When SrMg2PtPb [Fmm2] is calculated with r2SCAN+SOC, the density of states within about 0.4 eV of the Fermi energy is 0.516 states/eV per atom.
We ran PBEsol on VCrIr3Mn3 [P-6m2] (-2% uniaxial strain parallel to [11-20]) and found that its cell length a is 5.246 angstrom, its c is 4.134 angstrom, its density is 14.42 g cm⁻³, its mean distance to the closest neighbouring atom is 2.520 angstrom, its shortest Cr–X distance (X in the first shell) is 2.516 angstrom and its distance from chromium to the furthest atom in its first coordination sphere is 2.624 angstrom.
We ran LDA+U on MgYPtGe2 [I-4m2] and found that its density of states within about 0.2 eV of the Fermi energy is 0.192 states/eV per atom.
When W2TaSi2C5 [P3m1] is calculated with SevenNet-l3i5 (machine-learned potential), the formation energy is 0.2 eV/atom.
We ran OFR2 on Ta3Sb [Pm-3n] and found that its atomic volume is 18 Å3/atom. Measurements on Ta3Sb (Pm-3n) find a volume of 18.24 Å³/atom (diffraction).
When ordered CdS0.5Se0.5 [R3m] is calculated with PBEsol, the atomic volume is 26 Å3/atom.
When calcium difluoride [Fm-3m] is calculated with r²SCAN, the cell length a is 5.451 angstrom, the density is 3.201 g cm⁻³, the mean distance to the closest neighbouring atom is 2.361 angstrom, the shortest F–X distance (X in the first shell) is 2.361 angstrom and the distance from fluorine to the furthest atom in its first coordination sphere is 2.361 angstrom. In experiments on it, a = 5.465 Å (CaF2 type, powder, 304 K, X-ray diffraction) and the density is 3.18 g/cm³ (CaF2 type).
When Ga3AlSb2As2 [Fmm2] is calculated with r²SCAN, the density is 5.061 g cm⁻³, the mean distance to the closest neighbouring atom is 2.528 angstrom, the cell length a is 8.356 angstrom, the cell parameter along the b axis is 8.356 angstrom, the c is 11.83 angstrom and the mean distance between the antimony site and the 4 closest atoms is 2.621 angstrom.
We ran HSE06 on Hf2ZnAl3 [R-3m] (remark: without LO-TO splitting) and found that its highest Γ-point phonon frequency is 476 cm⁻¹.
We ran LDA on Ta5Mo [C2/m] and found that its density of states within about 0.2 eV of the Fermi energy is 1.081 states/eV per atom.
When CaYPt2 [P4/mmm] is calculated with OFR2, the density of states within about 0.2 eV of the Fermi energy is 0.422 states/eV per atom and the avg. Fermi velocity vF is 7.018 10⁵ m/s.
We ran PET-OMat-S+D3(BJ) (machine-learned potential) on Ga5PAs3Sb [R3m] and found that its formation energy is -0.2 eV/atom.
When Ba2Cd3Ag [R-3m] is calculated with HSE06 (remark: doubtful: it includes the strain energy of another functional's geometry), the formation energy is -0.2 eV/atom.
When InGa3NP2As [Pmm2] is calculated with r²SCAN, the formation energy is -0.4 eV/atom.
When MoPt3 [Pmmn] is calculated with r²SCAN, the formation energy is -0.3 eV/atom.
When strontium zincate [Pnma] (under an applied pressure of 8 GPa) is calculated with PBEsol, the atomic volume is 12 Å3/atom. When SrZnO2 (Pnma) at ambient pressure is measured, the volume is 13.90 Å³/atom (diffraction).